At the WC level, GaIn2ScO6 in R3, no. 146 shows a hole effective mass mh* harmonically averaged over directions of 2.005 m_e. According to WC, ZrCu in R-3m, no. 166 (remark: doubtful: it includes the strain energy of another functional's geometry) has a relative energy vs. the Cm polymorph of 334.0 meV per atom. Experimentally, unstrained LuSi2 (P6/mmm) has a volume of 16.44 Å³/atom (diffraction). At the PBE+D3 level, LuSi2 in P6/mmm (+1.5% biaxial strain in the (0001) plane) shows an atomic volume of 18.0 Å^3/atom. At the LDA level, BaPbZr2O6 in Pmm2 (-1.5% uniaxial strain along [001]) (remark: doubtful) shows a hole effective mass mh* harmonically averaged over directions of 1.604 m_e. At the LDA+U level, CrRb3F6 in I4/mmm, no. 139 shows an atomic volume of 17.6 Å^3/atom. According to SevenNet-0 (machine-learned potential), a 2D slab of MoReTe4 (remark: doubtful: it relaxed to a cell whose proportions differ from the given one's by over 8%; without LO-TO splitting) has a highest-frequency Γ mode without LO–TO splitting of 195 cm⁻¹. According to SevenNet-l3i5 (machine-learned potential), Pb2ZrBaO7 in Imma, no. 74 has an atomic volume of 15.1 Å^3/atom. According to GGA-PBEsol, In2B2PSb3 in P3m1 has an enthalpy of formation of 0.31 eV/atom. At the GGA-PBEsol level, a 2D slab of germanium telluride shows an electron affinity (EA) of 4.58 eV. In experiments on unstrained MoS2 (2H, P63/mmc), the static permittivity is 6.28 (single crystal, along c, 298 K, derived from single-oscillator fit, infrared reflectance). At the PBE+D3(BJ) level, 3R-molybdenum disulfide (biaxially strained by +1% in the (0001) plane, cell otherwise fixed) shows a static dielectric constant κ of 13.3. At the GGA-PBEsol level, orthorhombic ZnSiN2 in Pna21 (+1.5% uniaxial strain along [100]) (remark: without LO-TO splitting) shows a highest-frequency Γ mode without LO–TO splitting of 918 cm⁻¹. As measured, unstrained ZnS (F-43m) has a volume of 19.09 Å³/atom (diffraction). At the GGA-PBEsol level, sphalerite (zinc sulfide) (biaxial ε∥ = -2%, (111) plane) shows an atomic volume of 18.7 Å^3/atom. According to HSE06@PBE, ordered AlTa0.5Nb0.5O4 in Cm, no. 8 (biaxial ε∥ = -1.5%, (001) plane) has a theoretical electronic band gap of 5.65 eV. According to MACE-MPA-0 (machine-learned potential), Zr3CN2 in C2/m, no. 12 has a G_Hill of 162.5 GPa, a VRH Young's modulus of 401.4 GPa, a Hill-averaged Poisson ratio of 0.235, a longitudinal wave speed cL in a polycrystal of 8.209 km/s, a polycrystalline shear wave velocity of 4.830 km/s and a θD from elastic constants of 687.3 K. According to PBE+U, CoMgNaF6 in C2, no. 5 has a net magnetic moment μ of 0.15 μB per atom. In the lab, Mo (Im-3m) shows a bulk modulus of 261.2 GPa (bcc, polycrystal, 298 K). At the GGA-PBEsol level, molybdenum shows an incompressibility of 278 GPa. At the GGA-PBEsol level, Ta4Ge3C in P-43m (remark: without LO-TO splitting) shows a highest-frequency Γ mode without LO–TO splitting of 570 cm⁻¹. According to PET-MAD-S 1.6 (machine-learned potential), ordered Al0.75Ga0.25As in R3m, no. 160 has an atomic volume of 22.9 Å^3/atom. At the r2SCAN+rVV10 level, Al3Ni3WTi in R3m, no. 160 shows a near-Fermi-level density of states (DOS, window half-width ≈ 0.2 eV) of 0.439 states/eV per atom. At the LDA level, a sheet of ZrTiSe4 (+1.6% biaxial strain in its plane) (remark: without LO-TO splitting) shows a highest-frequency Γ mode without LO–TO splitting of 282 cm⁻¹. At the r²SCAN level, TaRbCs2Se8 in I-42m, no. 121 shows an atomic volume of 34.3 Å^3/atom. At the GGA-PBEsol level, Pt2Pd3Ge2Si3 in P3m1 (at 10 GPa) shows an atomic volume of 15.5 Å^3/atom. Experiment gives unstrained GaP (zinc blende, F-43m) a highest zone-centre phonon of 367 cm⁻¹ (Raman spectroscopy). At the PET-OMat-S (machine-learned potential) level, zinc-blende GaP in F-43m (-2% uniaxial strain along [110]) (remark: without LO-TO splitting) shows a highest-frequency Γ mode without LO–TO splitting of 353 cm⁻¹. As measured, SiO2 (amorphous) has an electronic permittivity of 2.13. According to GGA-PBEsol, orthorhombic tridymite (SiO2) in C2221 has a min. optical phonon freq. at Γ (imag. as negative) of 43.92 cm⁻¹ and an average high-frequency dielectric constant of 2.215.